First-principles data

crystal  space group  system  experiment  functional  remark  result
HfGe3  Cmcm  -  -  HSE  -  calculated electronic band gap 0.0 eV
PtAs  P6$_{3}$/mmc  -  -  TM  -  mean density of states in a window of roughly ±0.2 eV centred on E$_{F}$ 0.500 states/eV per atom; average electron speed at the Fermi level 6.307 10⁵ m/s
Si$_{3}$C$_{4}$  C2/m  shear strain of +4.5% between the [100] and [010] directions  -  GGA-PBEsol  -  conduction-band effective mass 0.37 m_0
powellite (calcium molybdate)  -  +1.6% (100) biaxial strain  unstrained CaMoO4 (I41/a): volume = 12.98 Å³/atom (diffraction)  SevenNet-0 (machine-learned potential)  -  volume 14 Å³/atom
Y$_{5}$CSe$_{4}$  I4/m  -  -  HSE  doubtful: it includes the strain energy of another functional's geometry  formation energy -1.7 eV per atom
In$_{2}$Co  Fddd  +1.5% uniaxial deformation along [001], cell otherwise fixed  -  GGA-PBEsol  -  mean density of states in a window of roughly ±0.4 eV centred on E$_{F}$ 0.967 states/eV per atom; total energy per atom referenced to zero strain 2.308 meV per atom; longitudinal stress in uniaxial tension (+) or compression (−) 2.706 GPa
Al$_{3}$Ru$_{4}$Ta  P4/mmm  -  -  GGA-PBEsol  -  bulk modulus 238 GPa
zinc telluride (ZnTe)  P6$_{3}$mc  input structure: variant 2 in space group P63mc  ZnTe (F-43m): band gap = 2.26 eV (bulk)  PBE0@PBE  -  calculated min. direct gap 2.839 eV
MnFeB8  P2/m  -  -  GGA-PBEsol  -  formation energy -0.3 eV per atom
Zr$_{2}$LaKO$_{6}$  P4/mmm  -  -  r²SCAN  -  calculated min. direct gap 3.802 eV
calcium pyrophosphate (Ca$_{2}$P$_{2}$O$_{7}$)  C2/m  -  -  r²SCAN  -  conduction-band effective mass 0.53 m_0
C$_{2}$H$_{2}$Cl$_{4}$  P2$_{1}$/c  at 1 GPa  -  HSE06+D3(BJ)  -  calculated electronic band gap 6.6 eV
1T-titanium diselenide  -  +0.75% [11$\bar{2}$0] uniaxial strain  unstrained TiSe2 (P-3m1): volume = 21.80 Å³/atom (diffraction)  rev-vdW-DF2  -  volume 21 Å³/atom
Fe$_{3}$Ge$_{2}$  R$\bar{3}$m  120° magnetically ordered state  Fe1.5Ge (alloy, Ni2In type, P63/mmc): saturation moment per atom = 0.84 μB  HSE  -  net spin moment 0.0 μB per atom
LiAg2PCl6  R3  -  -  TM  -  calculated electronic band gap 3.1 eV
SiSn  P3m1  -0.75% (0001) biaxial strain  -  r²SCAN  -  conduction-band effective mass 0.26 m_0
Bi$_{6}$O$_{8}$S  R$\bar{3}$  at 10 GPa  -  SevenNet-l3i5 (machine-learned potential)  -  volume 16 Å³/atom
Cu4SnGeTe6  Cm  -0.5% uniaxial strain along [010]  -  PET-OMat-S (machine-learned potential)  -  volume 28 Å³/atom
CeIrCoSi2  C2  -  -  GGA-PBEsol  -  ρ$_{calc}$ 9.488 g cm⁻³; avg. NN distance r$_{NN}$ 2.446 angstrom; lattice parameter along the a axis 5.650 angstrom; unit-cell edge length b 16.85 angstrom; lattice constant c 5.686 angstrom; lattice parameter β (conventional cell) 119.8 °
CdSn$_{3}$S$_{4}$  Pm$\bar{3}$m  -2.4% (001) biaxial strain  -  r²SCAN  -  ρ$_{calc}$ 5.505 g cm⁻³; avg. NN distance r$_{NN}$ 2.792 angstrom; shortest Sn–X distance (X in the first shell) 2.792 angstrom; maximum first-shell Sn–neighbour separation r$_{max}$ 2.886 angstrom; (001) out-of-plane strain 0.884 %
AgCo$_{4}$WNb$_{2}$  Pmmm  +3% uniaxial deformation along [100], cell otherwise fixed  -  r²SCAN  -  mean density of states in a window of roughly ±0.2 eV centred on E$_{F}$ 0.865 states/eV per atom; total energy per atom referenced to zero strain 10.67 meV per atom; longitudinal stress in uniaxial tension (+) or compression (−) 8.685 GPa
GeSi$_{2}$O$_{6}$  C222  -0.8% (001) biaxial strain  -  HSE06@PBE  -  calculated min. direct gap 6.700 eV
lead metagermanate (PbGeO$_{3}$)  Pmmn  -  -  r2SCAN+rVV10  doubtful  hole conductivity effective mass (directional harmonic mean) 1.123 m_0
Cu$_{7}$W$_{6}$  R$\bar{3}$m  +3% uniaxial deformation along [1$\bar{1}$00], cell otherwise fixed  -  GGA-PBEsol  -  mean density of states in a window of roughly ±0.4 eV centred on E$_{F}$ 0.718 states/eV per atom; total energy per atom referenced to zero strain 12.16 meV per atom; longitudinal stress in uniaxial tension (+) or compression (−) 9.869 GPa